First-principles data

FeMg3V5 in C2, no. 5 by DFT-PBE → highest spin moment of any atom 1.780 Bohr magnetons
BiSbSeTe2 in R3m, no. 160, (0001) biaxial strain, ε = +1.2% by PET-OMat-S+D3(BJ) (machine-learned potential) → strain energy per atom 2.191 meV atom⁻¹, average in-plane stress (σxx + σyy)/2 (tensile > 0) 0.905 GPa
NiCuAl2 in P4/mmm, +3.6% biaxial strain in the (001) plane, other dimensions held by MACE-MPA-0 (machine-learned potential) → strain energy per atom 27.05 meV atom⁻¹, average in-plane stress (σxx + σyy)/2 (tensile > 0) 8.619 GPa
SSe2Sn3 in Immm, no. 71 by DFT-PBEsol → formation enthalpy -0.4 eV/atom
AlN2Sc in P3m1, no. 156, fixed InAlN2 cell by DFT-PBEsol → hole eff. mass (directional harmonic avg.) 2.306 m₀
ferroelectric orthorhombic hafnium(IV) oxide, uniaxial strain ∥ [100]: +2% by PET-MAD-S 1.6 (machine-learned potential) → strain energy per atom 4.004 meV atom⁻¹, uniaxial stress σ (positive in tension) 5.591 GPa
Ge4NbTi in F222, no. 22, (001) biaxial strain, ε = -4.5% by CHGNet 0.3.0 (machine-learned potential) → atomic volume 16 Å³/atom
barium lithium hydride (LiBaH3) in Pm-3m, no. 221 by DFT (r2SCAN) → Hill-averaged shear modulus GH 40.58 GPa, Young's modulus (Voigt–Reuss–Hill average) 90.38 GPa, elastic stiffness constant C11 88.54 GPa, elastic stiffness constant C12 14.21 GPa, elastic stiffness constant C44 43.03 GPa
AlGaN4Sc2 in P3m1, no. 156, pressurized to 3 GPa by WC → atomic volume 12 Å³/atom
EuNaTl2 in P4/mmm, no. 123 by SevenNet-l3i5 (machine-learned potential) → formation enthalpy -0.3 eV/atom
Ga4SSe3 in P3m1, no. 156 by PBEsol+D3 → calculated smallest valence-to-conduction band gap at the same k-point 0.876 eV
L21 InMnNi2, (001) biaxial strain, ε = -2.4% by PW91 → net spin moment 1.1 μB per atom [measured: unstrained InMnNi2 (L2_1, Fm-3m): saturation moment per atom = 1.11 μB]
Hf4N5Zr in Immm, no. 71, (001) biaxial strain, ε∥ = +1.5%, ε⊥ = 0 by DFT (r2SCAN) → calculated VBM–CBM gap 0.0 eV
Pt5RuGe2Si in Pm, +1% biaxial strain in the (100) plane by DFT (r2SCAN) → electronic density of states near the Fermi level (within about 0.2 eV) 0.487 states/eV per atom
TaRuCoAl in P4mm, at 2 GPa by MACE-MPA-0 (machine-learned potential) → atomic volume 14 Å³/atom
zinc-blende CdS in F-43m, -0.75% biaxial strain in the (110) plane by GLLB-SC → hole eff. mass (directional harmonic avg.) 0.381 m₀ [measured: unstrained CdS (P63mc): hole mass = 0.8 m_e (density-of-states)]
tetragonal SrTiO3 in I4/mcm, -2% biaxial strain in the (001) plane by DFT-PBE (remark: doubtful) → me* 0.68 m₀ [measured: unstrained SrTiO3 (I4/mcm): electron mass = 1.5 m_e (single crystal, quantum oscillations)]
manganese aluminum (MnAl) in Pm-3m, no. 221, fixed MnZn cell by DFT-PBE (remark: doubtful) → electronic density of states near the Fermi level (within about 0.4 eV) 1.583 states/eV per atom
C54 titanium digermanide in Fddd, no. 70 by DFT-PBEsol → maximum first-shell bond length around germanium 2.879 Å
HgY in Pm-3m, no. 221, (001) biaxial strain, ε = -1% by DFT (r2SCAN) (remark: without LO-TO splitting) → highest phonon wavenumber at q = 0 (without LO–TO splitting) 101 cm-1
Cd5ZnS5Se in P2 by SevenNet-l3i5 (machine-learned potential) → formation enthalpy -0.7 eV/atom
GeMgO4Zn in I212121, no. 24 by PBEsol+D3 (remark: doubtful: it includes the strain energy of another functional's geometry) → formation enthalpy -2.0 eV/atom
GeN8Si5 in R-3m, no. 166, (0001) biaxial strain, ε = +1.5% by HSE06@PBE → calculated VBM–CBM gap 3.5 eV
YNbO4 in P21, +2.25% uniaxial strain along [001], other dimensions held by DFT-PBEsol → ⟨dNN⟩ 2.014 Å, minimum first-shell coordination distance d_min of Nb 1.903 Å, maximum first-shell bond length around niobium 2.202 Å
InGa3Se3S in P3m1, at 4 GPa by PBE+D3(BJ) (remark: without LO-TO splitting) → highest phonon wavenumber at q = 0 (without LO–TO splitting) 334 cm-1
HfSnSe4 in P-3m1, +1.6% biaxial strain in the (0001) plane by PBE+D3(BJ) (remark: doubtful: the gap is so narrow that the bands may be inverted) → me* 0.38 m₀
NaCl-type sodium iodide by DFT-PBE (remark: doubtful; without LO-TO splitting) → highest phonon wavenumber at q = 0 (without LO–TO splitting) 115 cm-1 [measured: NaI (Fm-3m): highest zone-centre phonon = 115 cm⁻¹ (film, far-infrared transmission)]
W2MoN3 in Immm by DFT (LDA) → atomic volume 10 Å³/atom
Ta4WS8 in P-3m1 by PBE+D3(BJ) → electronic density of states near the Fermi level (within about 0.4 eV) 0.469 states/eV per atom
Br2GeLa2, nanosheet by DFT (LDA) → electron affinity χ 4.5 eV
Ge4Sn3Te7 in C2/m, no. 12 by DFT-PBE → formation enthalpy -0.2 eV/atom
Al3O7Ta in C2221, no. 20 by hybrid DFT (HSE06) → calculated VBM–CBM gap 4.4 eV